Calculated properties

r²SCAN gives Pd4Ag3Zn2 (C2/m) an atomic volume of 15 Å^3/atom.
r²SCAN predicts that orthorhombic CrIrV$_{4}$ (No. 65) has an atomic volume of 13 Å^3/atom.
r²SCAN gives Au5Zn5Al (P-1) an atomic volume of 16 Å^3/atom.
r²SCAN predicts that cubic CoHf$_{2}$Rh (No. 225) has an atomic volume of 17 Å^3/atom.
When Co3W (P63/mmc) is measured, the volume is 11.69 Å³/atom (diffraction). r²SCAN gives χ-Co$_{3}$W an atomic volume of 12 Å^3/atom.
r²SCAN gives SrPd5Bi2 (Immm) an atomic volume of 21 Å^3/atom.
r²SCAN+U predicts that tetragonal Ba$_{2}$FFeO$_{3}$ (No. 129) has an atomic volume of 16 Å^3/atom.
r²SCAN predicts that NaBaRh4P4 (Cmmm) has an atomic volume of 19 Å^3/atom.
r²SCAN+rVV10 gives monoclinic Cu(HSeO$_{3}$)$_{2}$·2H$_{2}$O (No. 14) an atomic volume of 10 Å^3/atom.
r²SCAN predicts that monoclinic GaPO$_{4}$·H$_{2}$O (No. 15) has an atomic volume of 9 Å^3/atom.
r²SCAN gives tetragonal AsLi$_{2}$NaS$_{4}$ (No. 121) an atomic volume of 21 Å^3/atom.
r²SCAN+U predicts that cubic Ag$_{3}$Mn$_{4}$O$_{12}$Sr (No. 204) has an atomic volume of 11 Å^3/atom.
r²SCAN+U gives monoclinic AlCoO$_{6}$Y$_{2}$ (No. 14) an atomic volume of 10 Å^3/atom.
r²SCAN predicts that tetragonal AuGe$_{3}$Pd$_{4}$Y$_{2}$ (No. 115) has an atomic volume of 19 Å^3/atom.
r²SCAN predicts that triclinic CdGa$_{2}$S$_{3}$Se (No. 1) has an atomic volume of 24 Å^3/atom.
r²SCAN predicts that orthorhombic Ni$_{2}$Ti$_{4}$Zr (No. 65) has an atomic volume of 16 Å^3/atom.
In the lab, Ag2S (P21/c) shows a volume of 18.95 Å³/atom (diffraction). r²SCAN gives Ag2S (P212121) an atomic volume of 18 Å^3/atom.
r²SCAN gives tetragonal AsBaFRh (No. 129) an atomic volume of 21 Å^3/atom.
r²SCAN predicts that tetragonal Au$_{2}$BaZn$_{2}$ (No. 139) has an atomic volume of 23 Å^3/atom.
r²SCAN+rVV10 gives monoclinic Ag$_{2}$AuCl$_{8}$Pb (No. 10) an atomic volume of 26 Å^3/atom.
r²SCAN gives monoclinic BaLa$_{2}$O$_{7}$Te (No. 14) an atomic volume of 15 Å^3/atom.
r²SCAN+U gives tetragonal Na$_{4}$O$_{5}$Pu (No. 87) an atomic volume of 13 Å^3/atom.
r²SCAN+rVV10 gives monoclinic GaI$_{6}$K$_{2}$Tl$_{3}$ (No. 12) an atomic volume of 41 Å^3/atom.
r²SCAN gives orthorhombic AlAuSc$_{2}$ (No. 38) an atomic volume of 20 Å^3/atom.
r²SCAN+rVV10 gives orthorhombic Ac$_{2}$LaP$_{3}$ (No. 71) an atomic volume of 30 Å^3/atom.
r²SCAN+U+rVV10 gives Rb2LiCoBr6 (P-3m1) an atomic volume of 29 Å^3/atom.
r²SCAN predicts that Y2CrPt3Ge4 (P-4m2) has an atomic volume of 18 Å^3/atom.
r²SCAN+rVV10 gives CBr3F (Pnma) an atomic volume of 25 Å^3/atom.
r²SCAN gives trigonal ordered Hf$_{0.25}$Ti$_{0.75}$P (No. 156) an atomic volume of 16 Å^3/atom.
r²SCAN gives La3InAl8 (R3m) an atomic volume of 22 Å^3/atom.
r²SCAN+U predicts that triclinic CaFe$_{5}$O$_{22}$P$_{5}$ (No. 2) has an atomic volume of 12 Å^3/atom.
r²SCAN+U predicts that CuRu3O12 (R3c) has an atomic volume of 19 Å^3/atom.